[rVV10] C20H10F8O4 (space group P-1): mean atomic volume = 10.4 Å³ per atom [experiment: volume 11.25 Å³/atom (203 K, diffraction)]
[HSE06 hybrid DFT] wolframite-type nickel molybdate, at 10 GPa: mean atomic volume = 10.0 Å³ per atom
[r2SCAN meta-GGA] Ti2AuAg (space group Pmma): mean atomic volume = 16.8 Å³ per atom
[PET-MAD-S 1.6 (machine-learned potential)] hexagonal CuNb6AsP (space group P-6), -1.2% biaxial strain in the (0001) plane: mean atomic volume = 16.2 Å³ per atom
[HSE06+D3(BJ)] SnZnSe2 (space group P3m1): mean atomic volume = 26.5 Å³ per atom
[rVV10] monoclinic GaAl5In2Te4S4 (space group Cm), +1.2% biaxial strain in the (100) plane: mean atomic volume = 28.3 Å³ per atom
[DFT (PBEsol)] AuAl (space group P21/m): mean atomic volume = 16.8 Å³ per atom
[r2SCAN meta-GGA] NiAu2 (space group C2/m), at 4 GPa (remark: doubtful): mean atomic volume = 14.9 Å³ per atom
[PET-OMat-S (machine-learned potential)] rhombohedral Zr5N4 (space group R-3m): mean atomic volume = 13.5 Å³ per atom
[SevenNet-0 (machine-learned potential)] orthorhombic PbSiOSe2 (space group P212121): mean atomic volume = 25.9 Å³ per atom
[PET-OMAD-S (machine-learned potential)] rhombohedral cadmium metagermanate (CdGeO3) (space group R-3c): mean atomic volume = 10.4 Å³ per atom [experiment: CdGeO3 (C2/c): volume 12.98 Å³/atom (diffraction)]
[PET-OMAD-S (machine-learned potential)] orthorhombic Al2Ga3Ti3 (space group Pmmm): mean atomic volume = 15.3 Å³ per atom